Simulation summary

| Compound | Space group | Case | experimental value | Theory | Result |
|---|---|---|---|---|---|
| cubic I3La3Sn | I4_132 | compare: elements | - | PBEsol | volume calculated with the PBEsol functional 37.13 Å³/atom; PBEsol formation energy -1.226 eV/atom |
| rock-salt hafnium nitride | Fm-3m | compare: structure | volume 11.53 Å³/atom (diffraction), formation enthalpy -373.6 kJ/mol (298 K, Kubaschewski thermochemical tables) | PBEsol | volume calculated with the PBEsol functional 11.40 Å³/atom; PBEsol formation energy -1.875 eV/atom |
| Fe3B2 | P4/mbm | compare: mixture | - | PBEsol | volume calculated with the PBEsol functional 8.36 Å³/atom; PBEsol formation energy -0.335 eV/atom; PBEsol max. site moment 1.79 μB |
| B2 GaIr | - | compare: structure | volume 13.55 Å³/atom (diffraction), formation enthalpy -86.6 kJ/mol, or -0.4488 eV/atom (298 K, direct synthesis calorimetry) | PBEsol | volume calculated with the PBEsol functional 13.77 Å³/atom; PBEsol formation energy -0.399 eV/atom |
| hexagonal NSiTi2 | P6_3/mmc | compare: mixture | - | PBEsol | volume calculated with the PBEsol functional 12.01 Å³/atom; PBEsol formation energy -1.368 eV/atom |
| orthorhombic BCSc | Cmcm | compare: mixture | - | PBEsol | volume calculated with the PBEsol functional 10.47 Å³/atom; PBEsol formation energy -0.554 eV/atom |
| güggenite (Cu2MgO3) | - | compare: mixture | volume 9.94 Å³/atom (diffraction) | PBEsol | volume calculated with the PBEsol functional 9.96 Å³/atom; PBEsol formation energy -1.281 eV/atom; PBEsol max. site moment 0.33 μB |
| rhombohedral Ag7Na6 | R-3m | compare: mixture | - | PBEsol | volume calculated with the PBEsol functional 21.37 Å³/atom; PBEsol formation energy -0.029 eV/atom |
| tetragonal Al2CS | I-42d | compare: mixture | - | PBEsol | volume calculated with the PBEsol functional 15.18 Å³/atom; PBEsol formation energy -0.561 eV/atom |